Simulation summary

Task: estimate the DFT-r2SCAN result for a (0001) slab of Zn<sub>6</sub>AgAu<sub>8</sub> (about 11 Å thick (on the ordered crystal's own axes), with Pd for the outermost Au).
Answer: calculated band gap 0.0 eV

Task: estimate the DFT-HSE06 result for the (11-20) Ga<sub>4</sub>InNAs<sub>4</sub> surface (space group R3m) (5.9 Å film).
Answer: calculated band gap 1.3 eV

Task: estimate the DFT-HSE06 result for In<sub>2</sub>Cu<sub>6</sub>Au (space group C2/m).
Answer: calculated band gap 0.0 eV

Task: estimate the DFT-HSE06 result for the (010) Ga<sub>2</sub>In<sub>2</sub>BAs<sub>5</sub> surface (space group Cm) (4.0 Å film).
Answer: calculated band gap 2.1 eV

Q: What does rVV10 give for PtHf<sub>4</sub>S<sub>10</sub> (space group C2/m)?
A: The calculated band gap is 1.0 eV.

Task: estimate the HSEsol result for the (001) surface of YbNiGa (space group Pnma) (14.7 Å film).
Answer: calculated band gap 0.0 eV

Task: estimate the DFT-HSE06 result for Sc<sub>3</sub>Li<sub>5</sub> (space group Cmmm).
Answer: calculated band gap 0.0 eV

Q: What does DFT-PBEsol give for Au<sub>6</sub>Mg<sub>4</sub>CaBa (space group I4/mmm)?
A: The calculated band gap is 0.0 eV.

Task: estimate the DFT-HSE06 result for Co<sub>2</sub>AsPS<sub>2</sub> (space group Pm).
Answer: calculated band gap 0.9 eV

Task: estimate the HISS result for the (11-20) surface of OsTlO3 (space group R-3) (8.2 Å film).
Answer: calculated band gap 0.3 eV

Q: What does HISS give for the (010) Zn<sub>3</sub>MgS<sub>4</sub> surface (space group Cm) (9.6 Å film)?
A: The calculated band gap is 4.4 eV.
When Zn0.75Mg0.25S (alloy, P63mc) is measured, the band gap is 3.95 eV (film, 300 K, optical transmission).

Task: estimate the DFT-HSE06 result for the (10-11) AlGa<sub>2</sub>La<sub>4</sub> surface (space group R-3m) (8.8 Å film).
Answer: calculated band gap 0.0 eV

Q: What does HISS give for the (11-20) Al<sub>3</sub>NiCo<sub>2</sub> surface (space group P3m1) (8.1 Å film)?
A: The calculated band gap is 0.0 eV.

Q: What does DFT-HSE06 give for the (010) GeSiC surface (space group Cm) (5.0 Å film)?
A: The calculated band gap is 0.0 eV.

Task: estimate the DFT-HSE06 result for InAlO<sub>2</sub> (space group I4mm).
Answer: calculated band gap 3.4 eV

Task: estimate the DFT-PBEsol result for the (110) antifluorite rubidium oxide surface (14.2 Å film).
Answer: calculated band gap 1.0 eV

Task: estimate the DFT-HSE06 result for the (010) surface plane of pucherite (bismuth vanadate) (17.8 Å film).
Answer: calculated band gap 4.0 eV

Task: estimate the DFT-r2SCAN result for Pt<sub>2</sub>WMoNbSi<sub>6</sub> (space group Cm).
Answer: calculated band gap 0.0 eV

Q: What does HSE12 give for a (100) slab of NiSr<sub>2</sub>O<sub>3</sub>Cl (about 8 Å thick, with V for the outermost Ni)?
A: The calculated band gap is 2.6 eV.

Task: estimate the r2SCAN+D3(BJ) result for the (100) RuZr<sub>2</sub>Ge<sub>2</sub> surface (space group P4/mbm) (12.9 Å film).
Answer: calculated band gap 0.0 eV

Task: estimate the HSEsol result for Ge<sub>6</sub>AsNO<sub>8</sub>F<sub>6</sub> (space group R3).
Answer: calculated band gap 3.5 eV

Task: estimate the DFT-HSE06 result for the (10-10) surface of PtNi2Al3 (space group P-3m1) (10.8 Å film).
Answer: calculated band gap 0.0 eV

Q: What does SG4 give for Bi<sub>2</sub>Si<sub>2</sub>O<sub>7</sub> (space group C2/m)?
A: The calculated band gap is 2.4 eV.

Task: estimate the MS-PBEl result for the (110) Al<sub>4</sub>PtIr<sub>3</sub> surface (space group P4/mmm) (8.2 Å film).
Answer: calculated band gap 0.0 eV

Task: estimate the DFT-HSE06 result for the (001) Ra<sub>2</sub>GeO<sub>4</sub> surface (space group I4/mmm) (6.7 Å film).
Answer: calculated band gap 2.8 eV

Task: estimate the DFT (LDA) result for SnBr<sub>2</sub> (tin(II) bromide) (space group P6<sub>3</sub>/m).
Answer: calculated band gap 2.4 eV
When SnBr2 (Pnma) is measured, the band gap is 3.4 eV.

Q: What does DFT-r2SCAN give for Pd<sub>6</sub>HfTi (space group P4/mmm)?
A: The calculated band gap is 0.0 eV.

Task: estimate the DFT-HSE06 result for a (100) film of Zr2Co2Sn (about 11 Å thick (on the ordered crystal's own axes)).
Answer: calculated band gap 0.0 eV

Q: What does r2SCAN+rVV10 give for Hf2MnO3 (space group P-62c)?
A: The calculated band gap is 0.0 eV.

Task: estimate the DFT-r2SCAN result for the (11-20) surface of Zr2Zn2GaAl (space group P-6m2) (4.3 Å film).
Answer: calculated band gap 0.0 eV

Q: What does r2SCAN+SOC give for the (100) ZnPdSrGe<sub>2</sub> surface (space group I-4m2) (6.4 Å film)?
A: The calculated band gap is 0.0 eV.

Task: estimate the DFT-HSE06 result for MgNiO3 (space group R-3).
Answer: calculated band gap 3.2 eV